- Li2SnN2 in P-3m1, #164: r2SCAN+rVV10 volume 10 Å³/atom
- ZnInAlS4 in P21/m, #11: r2SCAN+rVV10 volume 21 Å³/atom
- SrIn2P2 in P63/mmc, #194: HSE06 volume 26 Å³/atom; vs lab value: volume 25.86 Å³/atom (90 K, diffraction)
- Mn4RuSi3 in P-31m: r²SCAN volume 13 Å³/atom
- SrSi2 in P-3m1: r2SCAN+rVV10 volume 23 Å³/atom; vs lab value: SrSi2 (P4332): volume 23.26 Å³/atom (diffraction)
- Ti10Ga3Sb3 in P-62m, #189: r²SCAN volume 18 Å³/atom
- MgGeTeO6 in R3, #146: HSE06 volume 12 Å³/atom
- BiMg2O4 in C2/m, #12: r²SCAN volume 13 Å³/atom